First-principles data

Experimentally, C3H5N5 (P21/c) has a volume of 9.31 Å³/atom (295 K, diffraction). LDA gives C3H5N5 (No. 14) (remark: doubtful: it relaxed to a cell whose proportions differ from the given one's by over 8%) a mean atomic volume of 7.9 A^3/atom.

PBEsol predicts that Zr3Ti2Si3 (No. 63) (+0.5% biaxial strain in the (100) plane) has a mean atomic volume of 17.5 A^3/atom.

r2SCAN gives Ba2CoAu (No. 160) a mean atomic volume of 37.4 A^3/atom.

When unstrained C26H16O2 (P21/c) is measured, the volume is 10.26 Å³/atom (296 K, diffraction). r²SCAN+D3(BJ) predicts that C26H16O2 (No. 14) (+3% biaxial strain in the (010) plane) has a mean atomic volume of 9.9 A^3/atom.